First-principles data

With DFT (LDA), we obtain for TlSiS3 [P-31m] (+0.5% biaxial strain in the (0001) plane) a calculated bandgap of 0.15 eV. Calculations on PF3 [Ama2] with HSE06+D3 yield a calculated bandgap of 7.28 eV. With DD-RSH-CAM, we obtain for K2CsAs [Fm-3m, cubic] a calculated bandgap of 1.62 eV. Calculations on Heusler SnPd2Y (at p = 2.5 GPa) with r2SCAN+SOC yield a calculated bandgap of 0.00 eV. In the lab, SnPd2Y (Fm-3m) at ambient pressure shows a band gap of 0 eV (a metal, no gap). With DFT-r2SCAN, we obtain for WTa2GeSi5 [C2, monoclinic] a calculated bandgap of 0.00 eV. With vdW-DF3-opt2, we obtain for GaPdHf4 [I422, tetragonal] a calculated bandgap of 0.00 eV. With DFT-HSE06, we obtain for BiScS2 [P1, triclinic] a calculated bandgap of 0.90 eV. Calculations on Ni2TaSi2 [Fmmm, orthorhombic] with WC yield a calculated bandgap of 0.00 eV. Calculations on IrAgS2 [R-3m, rhombohedral] (at the lattice parameters of AuIrS2) with DFT-r2SCAN yield a calculated bandgap of 1.13 eV. Calculations on MgSe2 [Pnnm, orthorhombic] with DFT-HSE06 yield a calculated bandgap of 2.07 eV. Calculations on AuSr2As [R3m, rhombohedral] with PBEsol+D3(BJ) (remark: doubtful: the gap is so narrow that the bands may be crossed or inverted) yield a calculated bandgap of 0.14 eV. With GW (G0W0 from PBEsol), we obtain for Cd3HgTe4 [Pm] a calculated bandgap of 0.74 eV. In experiments on Cd0.75Hg0.25Te (alloy, F-43m), the optical gap is 1.15 eV (film, electrodeposited as x = 0.72, annealed at 300 C with Hg loss, optical absorption). With r2SCAN+rVV10, we obtain for VMoSe4 [P-6m2, hexagonal] (remark: doubtful: the gap is so narrow that the bands may be crossed or inverted) a calculated bandgap of 0.11 eV. With HSEsol, we obtain for AlInCuLiTe4 [I-4, tetragonal] (under uniaxial strain of +2% in the [110] direction) a calculated bandgap of 2.00 eV. Calculations on ordered Ga0.25Al0.75N [P-4m2, tetragonal] (-1% biaxial strain parallel to (100)) with optB88-vdW yield a calculated bandgap of 3.38 eV. In experiments on Ga0.25Al0.75N (alloy, wurtzite, P63mc), the band gap is 5.25 eV (film, 300 K, deep-UV photoluminescence). With DFT-HSE06, we obtain for AlIn5P4Sb2 [P3m1, trigonal] a calculated bandgap of 0.00 eV. With DFT (LDA), we obtain for Ni4CaO8 [R-3m, rhombohedral] (ε = -1.5% along [0001], all other strain components zero) a calculated bandgap of 0.00 eV. Calculations on Na2Li2TiO4 [C2/m] (on the lattice of Na2Li2HfO4) with DFT-r2SCAN yield a calculated bandgap of 3.05 eV. Calculations on RbClF [I4/mmm] with DFT-HSE06 yield a calculated bandgap of 4.75 eV. With r2SCANh+SOC, we obtain for HP-bismuth sesquioxide (+0.8% biaxial strain parallel to (10-10)) a calculated bandgap of 2.71 eV. As measured, unstrained Bi2O3 (α, monoclinic, P21/c) has a band gap of 2.8 eV. With DFT-HSE06, we obtain for In2BaSe4 [I422, tetragonal] a calculated bandgap of 2.87 eV. Measurements on In2BaSe4 (Fddd) find a band gap of 2.62 eV (single crystal, 11 K, optical energy gap). With HISS+SOC, we obtain for Ga2S2Se [I41md, tetragonal] a calculated bandgap of 3.90 eV. Calculations on Al6RuNiRh4 [I4/mmm, tetragonal] with TPSS yield a calculated bandgap of 0.00 eV. Calculations on Ba4SbTe2Cl [I4/mmm, tetragonal] with DFT-HSE06 yield a calculated bandgap of 1.22 eV.